3R-MoSSe (R3m); HSE06@PBE; calculated band gap 1.11 eV; vs experiment: MoSSe (P3m1): optical gap = 1.68 eV (film, 1 layer, photoluminescence)
Ti₂CrN₃ (I4/mmm), (1 1 0) face, slab thickness = 6.3 Å; DFT-LDA; calculated band gap 0.00 eV
B3 AlP, (1 1 0) face, slab thickness = 9.7 Å; HSE06 hybrid DFT; calculated band gap 1.66 eV; vs experiment: bulk AlP (F-43m): band gap = 2.43 eV
MoSeTe (P-3m1), nanosheet, number of layers: 1; RPBE; calculated band gap 1.35 eV
MgCdSe₂ (R3m); HSE06 hybrid DFT; calculated band gap 2.34 eV
rock-salt SnTe (Fm-3m), (0 0 1) face, slab thickness = 12.8 Å; DFT (PBEsol); calculated band gap 0.47 eV; vs experiment: bulk SnTe (NaCl type, Fm-3m): band gap = 0.3 eV
In₂AlGaP₃As (Amm2); HSEsol; calculated band gap 1.50 eV
Ba₂LaSbO₆ (C2/m), (0 1 0) face, slab thickness = 12.1 Å; rev-vdW-DF2; calculated band gap 1.77 eV
Al2NP (P3m1), (11-20) surface, 5.2 Å film; HSE06 hybrid DFT; calculated band gap 2.32 eV
In₃GaAl₂P₆ (P1); HSE06 hybrid DFT; calculated band gap 2.16 eV
LuNi₄P₂ (P4₂/mnm); DFT (PBEsol); calculated band gap 0.00 eV; vs experiment: band gap = 0 eV (a metal, no gap)
hexagonal diamond Si (P6₃/mmc), (0001) face, 12.7 Å layer with hydrogen surface passivation; DFT (PBEsol); calculated band gap 0.75 eV; vs experiment: bulk Si (4-layer polytype, P63/mmc): band gap = 1.2 eV (optical transmission)
In4GaSb3As2 (Cm); DFT (PBE); calculated band gap 0.00 eV
monoclinic ZrO₂ (P2₁/c), (0 0 1) face, slab thickness = 10.6 Å; DFT (PBE); calculated band gap 3.89 eV; vs experiment: bulk ZrO2 (P21/c): band gap = 5.5 eV
BiSbSeTe₂ (R3m); HSE06@PBE (remark: doubtful: the gap is so narrow that the bands may be crossed or inverted); calculated band gap 0.03 eV
CdHgTe₂ (P3m1); r2SCAN meta-GGA; calculated band gap 0.26 eV
GaAl2N2As (P21), (100) surface, 15.5 Å film; HSE06@PBE; calculated band gap 2.46 eV
PtTe₂ (P-3m1), (10-10) face, slab thickness = 3.5 Å; DFT (PBEsol); calculated band gap 0.40 eV; vs experiment: PtTe2 (layered 1T, P-3m1): band gap = 0.5 eV (monolayer, scanning tunneling spectroscopy)
Rb₂ClI (P4/mmm), (1 1 0) face, slab thickness = 8.8 Å; r2SCAN meta-GGA; calculated band gap 4.30 eV
alpha-cristobalite SiO2 (P41212), (100) surface, 7.6 Å film; HSE06 hybrid DFT; calculated band gap 7.38 eV; vs experiment: bulk SiO2 (amorphous): band gap = 9.3 eV (photoconductivity)
Cs2H4AsPO8 (Pm); B3LYP; calculated band gap 6.15 eV
α-quartz GeO₂ (P3₁21); HSE06@PBE; calculated band gap 5.27 eV; vs experiment: band gap = 6.6 eV (hexagonal, quartz type)
SrCaZnN2 (Cmcm); HSE06@PBE; calculated band gap 1.83 eV
NbSnS₃Se (Cm), nanosheet, 2 layers thick; optB88-vdW; calculated band gap 0.00 eV
Mg₄Al₃InP₄O₂₀ (P1); DFT (PBEsol); calculated band gap 4.22 eV
fluorite-type PtAl₂ (Fm-3m), (1 1 0) face, slab thickness = 10.4 Å; DFT (PBE); calculated band gap 0.00 eV; vs experiment: bulk PtAl2 (Fm-3m): band gap = 0 eV (a metal, no gap)
TiCuAl (P3m1); rev-vdW-DF2; calculated band gap 0.00 eV
RuNiGe2 (P4/mmm), (110) surface, 4.3 Å film; DFT (PBE); calculated band gap 0.00 eV
SrCaCd₂Br₈, nanosheet; HSE06 hybrid DFT; calculated band gap 4.49 eV
SrSO₃ (P2₁/m), (0 1 0) face, slab thickness = 7.9 Å; HSE06@PBE; calculated band gap 5.32 eV
Ga₃AlP₃As (Cm); GLLB-SC; calculated band gap 2.41 eV
Mg₂CdZnO₄ (P3m1), (11-20) face, slab thickness = 5.0 Å; HSE06 hybrid DFT; calculated band gap 3.29 eV